First-principles data

1. CaCdMo2O8 (space group I-4, tetragonal): GGA-PBEsol E_form -2.2 eV/atom
2. Ba3Lu2O6 (space group I4/mmm, tetragonal): GGA-PBEsol E_form -3.1 eV/atom
3. Sn4PbSi3 (space group Amm2, orthorhombic): LDA (remark: doubtful: it includes the strain energy of another functional's geometry) E_form 0.2 eV/atom
4. RhAgIr6 (space group P4/mmm, tetragonal): HSE E_form 0.3 eV/atom
5. Sr2Fe3O5 (space group Cmmm, orthorhombic), spins ferromagnetic: GGA-PBEsol E_form -1.8 eV/atom
6. RbNaCu2H4 (space group F-43m, cubic): HSE E_form -0.1 eV/atom
7. BeMnTe2 (space group I-42d, tetragonal): GGA-PBEsol (remark: not the ground state) E_form -0.1 eV/atom
8. Sr3Zn6Ga3PbGe2 (space group Fmm2, orthorhombic): r²SCAN E_form -0.4 eV/atom
9. Sc5Co4Cu (space group P4/mmm, tetragonal): r²SCAN (remark: doubtful: it includes the strain energy of another functional's geometry) E_form -0.3 eV/atom
10. TiRuRhIn (space group F-43m): GGA-PBEsol E_form -0.6 eV/atom
11. In5GaP5As (space group P3m1, trigonal): GGA-PBEsol E_form -0.2 eV/atom
12. Mn4GaAl (space group Cmmm, orthorhombic): SevenNet-l3i5 (machine-learned potential) (remark: doubtful: it relaxed to a cell whose proportions differ from the given one's by over 8%) E_form -0.2 eV/atom
13. MoRh2Al5 (space group Cm): GGA-PBEsol E_form -0.5 eV/atom
14. Ta4Ir5Bi5 (space group I-4): GGA-PBEsol E_form -0.1 eV/atom
15. V2MoSe6 (space group P-1), P-1 order: r²SCAN+D3(BJ) E_form -0.7 eV/atom
16. AsSeO (space group I4/mmm, tetragonal): mBEEF E_form -0.3 eV/atom
17. Mg2Cd2ZnTe5 (space group R3m, rhombohedral): LDA (remark: doubtful: it includes the strain energy of another functional's geometry) E_form -0.4 eV/atom
18. Cd4Pd6SnPb (space group C2/m): HSE E_form -0.6 eV/atom
19. Hg4PbTe5 (space group R-3m, rhombohedral): PET-OMat-S (machine-learned potential) E_form -0.1 eV/atom
20. Mg3Cd4Se7 (space group R3m, rhombohedral): LDA (remark: doubtful: it includes the strain energy of another functional's geometry) E_form -0.8 eV/atom
21. La3NbO7 (space group Cmcm): HSE (remark: doubtful: it includes the strain energy of another functional's geometry) E_form -3.4 eV/atom
22. MnNi2Ga (space group P4/mmm, tetragonal): r²SCAN (remark: not the ground state; doubtful: it includes the strain energy of another functional's geometry) E_form -0.3 eV/atom; vs observed: MnNi2Ga (Fm-3m): formation enthalpy = -119.2 kJ/mol (298 K, direct reaction calorimetry)
23. Nb3Ru4Ge4 (space group Immm): N12 (remark: doubtful: it includes the strain energy of another functional's geometry) E_form -0.4 eV/atom
24. Ta3PdNi2 (space group P4/mmm, tetragonal): MACE-MPA-0 (machine-learned potential) E_form -0.2 eV/atom
25. Ti5WC2 (space group Pm, monoclinic): GGA-PBEsol E_form -0.4 eV/atom
26. LaCuAg3Si2 (space group Amm2, orthorhombic): vdW-DF2 (remark: doubtful: it includes the strain energy of another functional's geometry) E_form -0.1 eV/atom
27. CaRuFeGe2 (space group I-4m2, tetragonal): LDA E_form -0.5 eV/atom
28. K3TaSeTe3 (space group Cmc21, orthorhombic), Cm order with 39% unlike pairs: HSE E_form -1.0 eV/atom
29. RuCuCo2Al4 (space group I4/mmm): GGA-PBEsol E_form -0.5 eV/atom
30. In4Al2N3Sb3 (space group P3m1): r²SCAN E_form -0.1 eV/atom
31. Mg4Zn3O7 (space group R-3m, rhombohedral), R-3m order with 43% unlike pairs: GGA-PBEsol E_form -2.2 eV/atom
32. CdPO2F (space group P21/m, monoclinic): SevenNet-0+D3(BJ) (machine-learned potential) (remark: doubtful: it relaxed to a cell whose proportions differ from the given one's by over 8%) E_form -1.6 eV/atom